Within HSE06@PBE, Ba3O2S [I4/mmm] is found to have a calculated min. direct gap of 3.120 eV.
PbGeO3 [R32] was studied in DFT (PBE), where its calculated min. direct gap equals 0.996 eV.
rhombohedral LAO (under 9 GPa) was studied in HSE06 hybrid DFT, where its calculated min. direct gap equals 5.389 eV. Experiment gives LaAlO3 (R-3c) at ambient pressure a band gap of 5.6 eV (single crystal, optical measurement).
AlB5N6 [#155] (+2% (0001) biaxial strain, out-of-plane dimension fixed) was studied in LAK, where its calculated min. direct gap equals 4.384 eV.
Within HSE06@PBE, ordered Ga0.5Al1.5O3 [#146] (+2% axial strain along [11-20] at fixed cross-section) is found to have a calculated min. direct gap of 6.391 eV. Experiment gives Ga0.5Al1.5O3 (alloy, R-3c) a band gap of 7.88 eV (film, XPS energy-loss onset).
Within PBE0@PBE, CdCsF2I [#47] (under biaxial strain of -0.5% in the (001) plane) is found to have a calculated min. direct gap of 4.011 eV.
Within HSE06@PBE, an atomically thin sheet of ordered Sn0.75Ge0.25O is found to have a calculated min. direct gap of 3.698 eV.
Within DFT-LDA, BiCl3 (bismuth trichloride) [#12] (keeping the BiBr3 lattice) is found to have a calculated min. direct gap of 3.044 eV.
Within HSE06@PBE, cubic Ba2BiO6Ta [#225] is found to have a calculated min. direct gap of 3.890 eV. Experiment gives Ba2BiO6Ta (R-3) a band gap of 3.2 eV (film, 40 nm, optical absorption).
Within GFN1-xTB (tight binding), AlB7N8 [#25] (remark: doubtful: it relaxed to a cell whose proportions differ from the given one's by over 8%) is found to have a calculated min. direct gap of 0.945 eV.
CdTe3Zn2 [#156] (uniaxial strain ∥ [1-100]: +1%) was studied in PBEsol+D3, where its calculated min. direct gap equals 0.594 eV.
Within PBE0@PBE, ordered Mg0.5Zn0.5O [#187] is found to have a calculated min. direct gap of 4.599 eV. When Mg0.5Zn0.5O (alloy, P63mc) is measured, the band gap is 4.5 eV (film).
Within GLLB-SC, HfZrSe4 [P21/m] (-3% uniaxial strain along [100]) is found to have a calculated min. direct gap of 1.544 eV.
ordered Ga0.5Al0.5BN2 [#8] (uniaxial strain ∥ [001]: -1.5%) was studied in PBE0@PBE, where its calculated min. direct gap equals 6.151 eV.
willemite-II silicon nitride [#220] (uniaxial strain ∥ [111]: +0.75%) was studied in DFT (PBEsol), where its calculated min. direct gap equals 4.077 eV. Experiment gives unstrained Si3N4 (c (cubic), Fd-3m) a band gap of 4.8 eV.
wurtzite silver(I) iodide was studied in HSEsol, where its calculated min. direct gap equals 2.377 eV. Experiment gives AgI (P63mc) a band gap of 2.8 eV.
Within GW (G₀W₀@PBE), ordered AlSb0.25P0.75 [#215] (uniaxial strain ∥ [001]: +1%) is found to have a calculated min. direct gap of 1.146 eV.
Within HSE03, Ag3CuI4 [#215] is found to have a calculated min. direct gap of 2.222 eV.
Within DFT (PBEsol), ordered Cd0.5Zn0.5S [#115] (under biaxial strain of +1.5% in the (001) plane) is found to have a calculated min. direct gap of 1.383 eV.
A sheet of ZnO was studied in HSE06 hybrid DFT, where its calculated min. direct gap equals 4.512 eV.
Within r2SCAN meta-GGA, AlBN2 [#59] is found to have a calculated min. direct gap of 4.234 eV.
γ-CuI [F-43m] (+1% biaxial strain in the (111) plane) was studied in RPBE+U, where its calculated min. direct gap equals 1.717 eV. When unstrained CuI (F-43m) is measured, the band gap is 3.0 eV (approximate).
Within r²SCAN+D4, cubic zinc telluride is found to have a calculated min. direct gap of 1.856 eV. Experimentally, it has a band gap of 2.26 eV (298 K).
Within HSE06@PBE, ordered W0.5Mo0.5Te2 [#187] (-1.5% (0001) biaxial strain, out-of-plane dimension fixed) is found to have a calculated min. direct gap of 1.597 eV.
Within PBE+D3, 4H-tin(IV) sulfide (+1.6% (0001) biaxial strain, out-of-plane dimension fixed) is found to have a calculated min. direct gap of 1.023 eV. When unstrained SnS2 (CdI2 type (C6), P-3m1) is measured, the smallest direct gap is 2.88 eV (direct transition, optical absorption).
AlN [F-43m] (+0.8% biaxial strain in the (110) plane) was studied in HSE06@PBE, where its calculated min. direct gap equals 5.168 eV. In the lab, AlN (F-43m) shows a smallest direct gap of 5.93 eV (film, spectroscopic ellipsometry).
Within DFT (PBEsol), Al5BN6 [#156] (under 10 GPa) is found to have a calculated min. direct gap of 4.519 eV.
B2O7PbSc2 [#155] (uniaxial strain ∥ [0001]: -1%) was studied in mBJ, where its calculated min. direct gap equals 5.803 eV.
A sheet of In5GaSe6 (+2% biaxial strain in its plane) was studied in DFT (PBEsol), where its calculated min. direct gap equals 1.407 eV.
ordered SnSiTe2.25S0.75 [#1] was studied in HSE06 hybrid DFT, where its calculated min. direct gap equals 1.603 eV.
Within DFT (PBEsol), Mg5O6Zn [#12] (under biaxial strain of -1.2% in the (001) plane) is found to have a calculated min. direct gap of 3.782 eV.
griceite (lithium fluoride) (uniaxial strain ∥ [001]: +1.6%) was studied in GW (G₀W₀@LDA), where its calculated min. direct gap equals 13.96 eV. When unstrained LiF (Fm-3m) is measured, the optical gap is 12.6 eV (lowest exciton).